First-principles data

ZrRuSe in F-43m
functional: DFT-PBEsol
E_f: -0.7 eV per atom

rutile SnO2 in P42/mnm
functional: PET-OMAD-S (machine-learned potential)
volume per atom: 12 Å^3/atom
experiment: volume = 11.91 Å³/atom (diffraction)

CuNi4Al5 in P4/mmm
functional: DFT-r2SCAN
volume per atom: 12 Å^3/atom

alpha-TiPd, +2.4% (100) biaxial strain
functional: DFT-r2SCAN
a-axis lattice constant: 4.457 Å
b: 2.845 Å
lattice constant c: 4.992 Å
ρ: 8.095 g cm⁻³
⟨dNN⟩: 2.699 Å
minimum first-shell distance around Pd: 2.699 Å
experiment: TiPd (Pmma): a = 4.55 Å (powder, X-ray diffraction, on the paper's own axes)

Hf2MoIn in P4/mmm
functional: WC
θD^el: 267.9 K

Ca2MgTe3 in P-3m1
functional: GW (G0W0@LDA)
calculated band-gap energy: 2.8 eV

Ni3CuSn2 in P6/mmm
functional: DFT-r2SCAN
E_f: 0.0 eV per atom

CuAuAl2S4 in I-4
functional: mBJ
conduction-band effective mass: 0.27 m_e